B1 PbS, uniaxial strain ∥ [110]: +4.5% by GW (G₀W₀@LDA) → calculated band-gap energy 0.61 eV; vs experiment: unstrained PbS (Fm-3m): band gap = 0.41 eV (powder, diffuse reflectance)
Mn2CoCuGe2 in P-6m2 by MACE-MPA-0 (machine-learned potential) (remark: without LO-TO splitting) → highest Γ-point phonon frequency 248 cm^-1
1T-TiSSe by optB88-vdW → total DOS at the Fermi energy 0.188 states/eV per atom, average electron speed at the Fermi level 2.836 10⁵ m/s
Ba2SmFe3O7 in Fmm2 by PBE+U → formation energy -2.49 eV per atom
Ni$_{2}$GaSb in Pmn2$_{1}$, +1.2% biaxial strain parallel to (001) by DFT (PBEsol) → atomic volume 14.8 Å³/atom
LuVB2O6 in No. 148 by r2SCAN meta-GGA → magnetic moment per atom 0.20 μB/atom
MgCdZn$_{2}$O$_{4}$ in P3m1 by SevenNet-l3i5 (machine-learned potential) (remark: without LO-TO splitting) → highest Γ-point phonon frequency 568 cm^-1
MnFe$_{4}$Pd$_{5}$ in P2/m by DFT (PBEsol) → mass per unit volume 10.04 g/cm3, average nearest-neighbour interatomic distance 2.626 Å, lattice parameter a 6.521 Å, b-axis lattice constant 2.704 Å, lattice constant c 7.848 Å, β (conventional cell) 104.4 degrees
LaHg$_{2}$ in P6/mmm, -2% biaxial strain parallel to (0001) by DFT (PBE) (remark: without LO-TO splitting) → highest Γ-point phonon frequency 121 cm^-1
Ge3Si in P-6m2 by PET-OMAD-S (machine-learned potential) → lowest optical phonon frequency at Γ (imaginary shown as negative) 50.94 cm^-1
KY$_{2}$CuS$_{4}$ in Cmcm, -0.5% biaxial strain parallel to (001) by DFT (PBE) → calculated smallest direct gap 1.049 eV
CdMgZn2Te4 in Pmm2 by GLLB-SC → calculated smallest direct gap 1.949 eV